Simulation summary

compound  space group  system  method  computed band-gap energy [eV]  measured
rhombohedral Sc4PdPt2Ga  R-3m, no. 166  under uniaxial strain of +1.5% in the [0001] direction, other dimensions fixed  HISS  0.00  -
cubic MgLaNi4  F-43m, no. 216  biaxially strained by -1.5% in the (001) plane  LDA  0.00  unstrained MgLaNi4 (F-43m): band gap = 0 eV (a metal, no gap)